{"formula": "hexagonal vanadium disilicide", "case": "(0001) surface plane, 10.5 Å film", "xc": "PBEsol", "mean nearest-neighbour (NN) spacing [Å]": 2.467, "slab thickness d between the centres of the outermost atoms [Å]": 8.535, "shortest interatomic distance [Å]": 2.424}
{"formula": "AlGaO3", "sg": "R3c, No. 161", "case": "neutral interstitial lithium atom, 40-atom cell, from the pure elements", "xc": "PET-OMat-S (machine-learned potential)", "ΔEf [eV]": 0.5}
{"formula": "AuCu I", "case": "(110) surface plane, 10.0 Å film", "xc": "PBEsol", "remark": "doubtful", "near-Fermi-level density of states (DOS, window half-width ≈ 0.2 eV) [states/eV per atom]": 0.368}
{"formula": "WMoS2Te2", "sg": "Cm", "case": "sheet, 1 layer", "xc": "HSE06", "remark": "doubtful", "VBM depth below vacuum [eV]": 4.8}
{"formula": "AgAlSeTe", "sg": "Cc, No. 9", "case": "(010) surface plane, 8.8 Å film", "xc": "PBE", "VBM depth below vacuum [eV]": 5.4}
{"formula": "Cu2NiSn", "sg": "Ama2, No. 40", "xc": "MACE-MPA-0 (machine-learned potential)", "cell volume per atom [A^3/atom]": 14, "experiment": "Cu2NiSn (Fm-3m): volume 13.26 Å³/atom (diffraction)"}
{"formula": "NbO8TaW2", "sg": "Cmm2, No. 35", "xc": "PBEsol", "near-Fermi-level density of states (DOS, window half-width ≈ 0.4 eV) [states/eV per atom]": 0.377, "polycrystalline shear modulus in the Voigt-Reuss-Hill approximation [GPa]": 120.5, "Young's modulus (Voigt–Reuss–Hill average) [GPa]": 315.4, "ν (Hill average)": 0.309, "polycrystalline P-wave velocity [km s⁻¹]": 6.832, "isotropic aggregate VS [km s⁻¹]": 3.592}
{"formula": "MoNW", "sg": "I41md, No. 109", "xc": "PBEsol", "ΔEf [eV per atom]": -0.3}